Crystal, Symmetry, System, observed, Method, Remark, Result
ZnO, -, "ε_biax = +2.25% in the (0001) plane, all other strains zero", unstrained ZnO (P63mc): hole mass 0.59 m_e (overall value), PW91, -, hole mass (harmonic mean over directions) 0.425 m_e
orthorhombic CaI2, "Pnnm, orthorhombic", -, -, PBE, -, hole mass (harmonic mean over directions) 0.958 m_e
CdTe, -, under 4 GPa, CdTe (F-43m) at ambient pressure: hole mass 0.72 mₑ (of the heavy hole), PBE+D3, -, hole mass (harmonic mean over directions) 0.175 m_e
rock-salt MgS, "Fm-3m, cubic", -, -, RPBE, -, hole mass (harmonic mean over directions) 0.513 m_e
hexagonal ZnSe, -, under 2 GPa, "ZnSe (phase not stated) at ambient pressure: hole mass 0.6 m_e (300 K, zincblende and wurtzite not distinguished)", mBJ, -, hole mass (harmonic mean over directions) 0.440 m_e
rock-salt CaSe, "Fm-3m, cubic", "+2.25% uniaxial deformation along [001], cell otherwise fixed", -, GLLB-SC, -, hole mass (harmonic mean over directions) 0.485 m_e
tetragonal Cs2SnBr2Cl4, "I4/mmm, tetragonal", -, -, PBEsol, doubtful, hole mass (harmonic mean over directions) 1.298 m_e
orthorhombic CdS, "Cmc21, orthorhombic", -, "CdS (P63mc): Young's modulus 45 GPa, longitudinal speed of sound 4.5 km/s (single crystal, 300 K, piezoelectrically active mode), transverse speed of sound 1.8 km/s (300 K); CdS (hexagonal, P63mc): shear modulus 15 GPa (293 K, polycrystal average from single-crystal data), Poisson's ratio 0.38 (293 K, polycrystal average from single-crystal data); CdS (phase not stated): hole mass 0.8 m_e (weighted average)", PBEsol, -, hole mass (harmonic mean over directions) 0.317 m_e; shear modulus (Hill average) 17.09 GPa; Young's modulus (Hill average) 46.93 GPa; Poisson's ratio (Hill average) 0.373; longitudinal speed of sound in a polycrystal 4.180 km/s; transverse speed of sound in a polycrystal 1.880 km/s
HfGeO4, I41md, -, -, PBEsol, -, hole mass (harmonic mean over directions) 1.702 m_e; shear modulus (Hill average) 103.0 GPa; Young's modulus (Hill average) 266.9 GPa; highest zone-centre vibration of the computed cell 831.1 cm⁻¹; energy of mixing from GeO2 and HfO2 in the P42/mnm structure 84.81 meV/atom; Poisson's ratio (Hill average) 0.296
trigonal GeSi3, "P3m1, trigonal", "ε_[0001] = -1.5%, uniaxial", -, PBE, -, hole mass (harmonic mean over directions) 0.208 m_e
rock-salt BaS, Fm-3m, -1% biaxial strain in the (001) plane, -, GLLB-SC, doubtful, hole mass (harmonic mean over directions) 0.651 m_e
zinc-blende BP, F-43m, -, -, PBE+D3(BJ), -, hole mass (harmonic mean over directions) 0.283 m_e